Computed values

NaTlS (P4/nmm), on the lattice of AgTlS / DD-RSH-CAM / calculated bandgap energy 2.05 eV
Ba$_2$Ir$_2$RhAuB$_4$ (C222, #21) / HSE / calculated bandgap energy 0.00 eV
Ti$_4$GaO$_2$S (P$\bar{6}$m2, #187) / HSE / calculated bandgap energy 0.00 eV
SiN2 (Pa-3), +2% uniaxial strain along [111] / M05 / calculated bandgap energy 6.99 eV
PbSe2 (I4/mcm), +1.5% uniaxial strain along [100] / LDA / calculated bandgap energy 0.00 eV
zinc-blende magnesium telluride, -0.8% isotropic strain within the (001) plane / DSH / calculated bandgap energy 3.74 eV; vs observed: unstrained MgTe (F-43m): band gap = 3.67 eV (2 K)
ordered Sc$_{0.5}$Ga$_{0.5}$BN$_2$ (Cmmm, #65) / HLE17 / calculated bandgap energy 0.00 eV
ordered Sn$_{0.5}$Ge$_{0.5}$Se$_{0.5}$Te$_{0.5}$ (P2$_1$/m, #11), uniaxial [010] strain of +1% / DD-PBE0 (remark: doubtful: the step to a band edge, which was taken from another method's bands, may not hold here) / calculated bandgap energy 0.60 eV
Ag2In2TeS3 (C2) / HSE12s / calculated bandgap energy 1.40 eV
Cd$_6$ZnTe$_7$ (R3m, #160) / B3LYP+SOC / calculated bandgap energy 1.39 eV
Tl$_2$PdCl$_3$Br (Amm2, #38), uniaxial [001] strain of -1.6% / DSH+SOC / calculated bandgap energy 3.27 eV
Cd$_4$Hg$_2$STe$_5$ (P3m1, #156), +2% isotropic strain within the (0001) plane / LDA (remark: doubtful: the gap is so narrow that the bands may be crossed or inverted) / calculated bandgap energy 0.04 eV
Au$_2$AgNiIn$_2$ (C2, #5) / HSE / calculated bandgap energy 0.00 eV
K$_3$H$_2$F (Immm, #71), under 4.5 GPa pressure / DD-PBE0 / calculated bandgap energy 7.15 eV
TiNbMg (Imm2, #44) / HSE / calculated bandgap energy 0.00 eV
PtAl (C2/m, #12) / MS-PBEl / calculated bandgap energy 0.00 eV; vs observed: PtAl (P213): band gap = 0 eV (a metal, no gap)